Simulation summary

With PET-OMAD-S (machine-learned potential), we obtain for AgLaMg$_2$ (space group F$\bar{4}$3m) (remark: without LO-TO splitting) a top zone-centre optical mode of 206 cm⁻¹. With SevenNet-0 (machine-learned potential), we obtain for AgBaSi$_3$ (space group I4mm) (remark: without LO-TO splitting) a top zone-centre optical mode of 288 cm⁻¹. With MACE-MPA-0 (machine-learned potential), we obtain for L12 NiPt$_3$ (space group Pm$\bar{3}$m) (+4.5% shear strain between [110] and [001]) (remark: without LO-TO splitting) a top zone-centre optical mode of 201 cm⁻¹. Calculations on S$_2$Sr (space group Immm) with PBEsol (remark: without LO-TO splitting) yield a top zone-centre optical mode of 465 cm⁻¹. Measurements on S2Sr (C2/c) find a highest zone-centre phonon of 474 cm⁻¹ (nanostructure, Raman). Calculations on Cu$_3$FeN$_6$Si$_6$ (space group P$\bar{3}$1m) with PBEsol (remark: without LO-TO splitting) yield a top zone-centre optical mode of 1267 cm⁻¹. With PET-MAD-S 1.6 (machine-learned potential), we obtain for Al$_3$Cu$_2$PtRh$_2$ (space group Cmm2) (remark: without LO-TO splitting) a top zone-centre optical mode of 393 cm⁻¹. With PBEsol, we obtain for Al$_3$Au$_4$ (space group I4/mmm) (+1.8% shear strain between [110] and [001]) (remark: without LO-TO splitting) a top zone-centre optical mode of 350 cm⁻¹. Calculations on Al$_4$AuMg (space group C2/m) with HSE06 (remark: without LO-TO splitting) yield a top zone-centre optical mode of 333 cm⁻¹. Calculations on In2Ga3SbAs4 (space group R3m) with PBEsol (remark: without LO-TO splitting) yield a top zone-centre optical mode of 251 cm⁻¹. Calculations on Co$_2$PdPtSi$_2$ (space group P4mm) with PET-OMat-S (machine-learned potential) (remark: without LO-TO splitting) yield a top zone-centre optical mode of 416 cm⁻¹. Calculations on InPd$_5$Sb (space group P4/mmm) with PET-OMat-S (machine-learned potential) (remark: without LO-TO splitting) yield a top zone-centre optical mode of 202 cm⁻¹. Calculations on Co$_2$Si (space group Fm$\bar{3}$m) (on the lattice of Ir2Si) with MACE-MPA-0 (machine-learned potential) (remark: without LO-TO splitting) yield a top zone-centre optical mode of 246 cm⁻¹. Calculations on Ba$_4$SeTe$_3$ (space group Cmmm) (-1.6% biaxial strain in the (001) plane) with r2SCAN (remark: without LO-TO splitting) yield a top zone-centre optical mode of 124 cm⁻¹. With PBEsol, we obtain for Al4PAs2Sb (space group I-42m) (+1% uniaxial strain along [100]) (remark: without LO-TO splitting) a top zone-centre optical mode of 406 cm⁻¹. Calculations on Ag$_2$BaIn$_2$Mg (space group P$\bar{3}$m1) with PBEsol (remark: without LO-TO splitting) yield a top zone-centre optical mode of 192 cm⁻¹. With r2SCAN, we obtain for AgTi$_2$ (space group I4/mmm) (-1% uniaxial strain along [100]) (remark: without LO-TO splitting) a top zone-centre optical mode of 295 cm⁻¹. Calculations on orthorhombic Rb2TlKH4 (space group Cmmm) with revPBE0 (remark: without LO-TO splitting) yield a top zone-centre optical mode of 768 cm⁻¹. With r2SCAN, we obtain for Ga3Al2PSb4 (space group R3m) (remark: without LO-TO splitting) a top zone-centre optical mode of 349 cm⁻¹. Calculations on Cd$_2$SeTe$_3$Zn$_2$ (space group Cm) (on the lattice of Mg2Zn2SeTe3) with PBEsol (remark: without LO-TO splitting) yield a top zone-centre optical mode of 191 cm⁻¹. With PBEsol, we obtain for TaMnIrNi (space group Pmmm) (remark: without LO-TO splitting) a top zone-centre optical mode of 256 cm⁻¹. With rVV10, we obtain for InS (space group R$\bar{3}$m) (+4.5% shear strain between [11-20] and [0001]) (remark: without LO-TO splitting) a top zone-centre optical mode of 277 cm⁻¹. In experiments on unstrained InS (Pnnm), the highest zone-centre phonon is 317.6 cm⁻¹ (single crystal, 300 K, Raman scattering). With HISS, we obtain for Al$_5$AsN$_2$P$_2$ (space group I$\bar{4}$m2) (remark: without LO-TO splitting) a top zone-centre optical mode of 620 cm⁻¹. Calculations on BTeZr$_2$ (space group R$\bar{3}$m) with PBEsol (remark: without LO-TO splitting) yield a top zone-centre optical mode of 510 cm⁻¹. Calculations on Ge$_2$VW$_3$ (space group P4/mmm) with r2SCAN (remark: without LO-TO splitting) yield a top zone-centre optical mode of 335 cm⁻¹.